Calculated properties

Zr2PdSb3 (P-4m2)
functional: r²SCAN
formation energy from the elements: -0.67 eV/atom

tetragonal Ni2CaNaN2 (P-4m2, no. 115)
functional: r²SCAN
formation energy from the elements: -0.41 eV/atom

Sc3N2H2 (R-3m)
functional: GGA-PBE
formation energy from the elements: -1.38 eV/atom

orthorhombic W2O3Cl6 (Cmm2, no. 35)
functional: r2SCAN+D4
formation energy from the elements: -1.58 eV/atom

orthorhombic AuLiS (Fddd, no. 70)
functional: r²SCAN
formation energy from the elements: -0.83 eV/atom

Na7Pd4As (P3m1)
functional: r²SCAN
formation energy from the elements: -0.20 eV/atom

trigonal MgLaNSe (P3m1, no. 156)
functional: r²SCAN
formation energy from the elements: -1.61 eV/atom

InSb2Se4Br (C2/m)
functional: HSE06+D3
formation energy from the elements: -0.48 eV/atom

tetragonal SrTl4Se3 (I4/mcm, no. 140)
functional: r2SCAN+rVV10
formation energy from the elements: -0.89 eV/atom

PtZnSn (F-43m)
functional: GGA-PBEsol
formation energy from the elements: -0.44 eV/atom

NiWO4 (P2/c)
functional: r2SCAN+U
formation energy from the elements: -1.94 eV/atom
observed: formation enthalpy = -1128.4 kJ/mol (298 K)

monoclinic TmO2H2Cl (P21/m, no. 11)
functional: vdW-DF-cx
formation energy from the elements: -2.21 eV/atom

cubic MgKAs (F-43m, no. 216)
functional: r²SCAN
formation energy from the elements: -0.35 eV/atom

cubic IrRaSb (P213, no. 198)
functional: r²SCAN
formation energy from the elements: -0.70 eV/atom

orthorhombic Na2SiS3 (Cmc21, no. 36)
functional: r²SCAN
formation energy from the elements: -1.16 eV/atom

tetragonal NbBa2O4 (I4/mmm, no. 139)
functional: GGA-PBEsol
formation energy from the elements: -2.86 eV/atom

Ta2B (I4/mcm)
functional: r²SCAN
formation energy from the elements: -0.59 eV/atom

orthorhombic SeO2 (Pnma, no. 62)
functional: r2SCAN+rVV10
formation energy from the elements: -0.73 eV/atom
observed: SeO2 (P42/mbc): formation enthalpy = -56.33 kcal/mol (298 K)

orthorhombic AgSbI4 (Cmcm, no. 63)
functional: r2SCAN+rVV10
formation energy from the elements: -0.28 eV/atom

CsSrI3 (Pnma)
functional: r2SCAN+rVV10
formation energy from the elements: -1.91 eV/atom

tetragonal ScAuCs2I6 (P4/mmm, no. 123)
functional: r2SCAN+rVV10
formation energy from the elements: -1.25 eV/atom

trigonal PdAg2Cl6 (P-31m, no. 162)
functional: r²SCAN
formation energy from the elements: -0.61 eV/atom

trigonal V2C (P-3m1, no. 164)
functional: r²SCAN
formation energy from the elements: -0.56 eV/atom
observed: V2C (phase not stated): formation enthalpy = -146 kJ/mol (298 K)

ScNbGaC (P-6m2)
functional: r²SCAN
formation energy from the elements: -0.67 eV/atom

zinc blende NaCl
functional: r2SCAN+rVV10
formation energy from the elements: -2.01 eV/atom
observed: NaCl (Fm-3m): formation enthalpy = -411 kJ/mol (298 K, thermochemical table)

hexagonal Zr2B2S (P63/mmc, no. 194)
functional: GGA-PBE
formation energy from the elements: -1.25 eV/atom

cubic PtGe2 (Pa-3, no. 205)
functional: r²SCAN
formation energy from the elements: -0.23 eV/atom

CaBr2O4 (Fddd)
functional: r²SCAN
formation energy from the elements: -0.79 eV/atom

tetragonal Rh2BaSi2 (I4/mmm, no. 139)
functional: r²SCAN
formation energy from the elements: -0.94 eV/atom

SbI2F6 (Fmmm)
functional: optB86b-vdW
formation energy from the elements: -1.69 eV/atom

BaRuPdSb2 (I-4m2), no spin
functional: r2SCAN+rVV10
formation energy from the elements: -0.60 eV/atom

tetragonal AlBeRe3Si4 (P4/nmm, no. 129)
functional: r²SCAN
formation energy from the elements: -0.45 eV/atom